Calculated properties

Q: What does DFT (r2SCAN) give for Ir₄Sb₃Te₅ (space group R3)?
A: The computed bandgap energy is 0.0 eV.

Task: estimate the DFT (r2SCAN) result for ReC (space group Pm-3m).
Answer: computed bandgap energy 0.0 eV

Task: estimate the hybrid DFT (HSE06) result for In₂₃MoS₄₈Sc₈ (space group R3).
Answer: computed bandgap energy 2.0 eV

Task: estimate the hybrid DFT (HSE06) result for CdHg₂MgSe₄ (space group I4̄2m).
Answer: computed bandgap energy 1.1 eV

Q: What does DFT (r2SCAN) give for Al₉As₂CsSi₇Th₆ (space group P6̄m2)?
A: The computed bandgap energy is 0.0 eV.

Task: estimate the hybrid DFT (HSE06) result for CaMgO₈W₂ (space group P2₁/c).
Answer: computed bandgap energy 6.6 eV

Q: What does HSEsol give for GeSe₄Sn₃ (space group Pmc2₁)?
A: The computed bandgap energy is 0.9 eV.

Task: estimate the DFT (r2SCAN) result for Si₁₅SnTi₄₈ (space group P6̄m2).
Answer: computed bandgap energy 0.0 eV

Q: What does DD-r²SCANH with spin-orbit coupling give for Ga2Te3 (space group Cc)?
A: The computed bandgap energy is 1.2 eV.
Measurements on Ga2Te3 (defect zincblende, F-43m) find a band gap of 1.35 eV.

Task: estimate the hybrid DFT (HSE06) result for BiIn₁₅Mo₈O₄₈ (space group Cmm2).
Answer: computed bandgap energy 1.9 eV

Q: What does hybrid DFT (HSE06) give for Cl₄CuGa (space group P4̄2c)?
A: The computed bandgap energy is 3.8 eV.

Task: estimate the hybrid DFT (HSE06) result for As₂O₆Sr (space group P3̄1m).
Answer: computed bandgap energy 5.6 eV

Q: What does hybrid DFT (HSE06) give for K2MgHfTe4 (space group P2/m)?
A: The computed bandgap energy is 1.0 eV.

Task: estimate the hybrid DFT (HSE06) result for CuPS (space group Pbcn).
Answer: computed bandgap energy 1.6 eV

Task: estimate the DFT (r2SCAN) result for Ba₄O₁₀Sn₃ (space group C2/c).
Answer: computed bandgap energy 3.0 eV

Task: estimate the hybrid DFT (HSE06) result for SeSn₂Te (space group R3m).
Answer: computed bandgap energy 0.2 eV

Q: What does hybrid DFT (HSE06) give for bismuth disulfide (space group C2/m)?
A: The computed bandgap energy is 1.6 eV.
As measured, it has an optical gap of 1.1 eV (at an unstated temperature, by UV-Vis-NIR spectroscopy).

Task: estimate the hybrid DFT (HSE06) result for BaGeO₄Sr (space group P2₁2₁2₁).
Answer: computed bandgap energy 5.8 eV

Task: estimate the r²SCAN+rVV10 result for Cd₃₀Hg₄Te (space group P3).
Answer: computed bandgap energy 0.0 eV

Task: estimate the hybrid DFT (HSE06) result for O₁₂Sb₅Y₃ (space group P4mm).
Answer: computed bandgap energy 0.2 eV

Q: What does hybrid DFT (HSE06) give for barium zincate (space group Cmcm)?
A: The computed bandgap energy is 3.9 eV.

Task: estimate the HSEsol result for Cd₈Hg₄InMg₃S₁₆ (space group P4̄m2).
Answer: computed bandgap energy 0.0 eV

Q: What does DFT (r2SCAN) give for zinc silicate phase IV?
A: The computed bandgap energy is 3.4 eV.
When Zn2SiO4 (willemite, R-3) is measured, the band gap is 5.4 eV.

Task: estimate the hybrid DFT (HSE06) result for K₄Mg₃Rb₂Se₆Si₃Te₆ (space group Cmm2).
Answer: computed bandgap energy 2.6 eV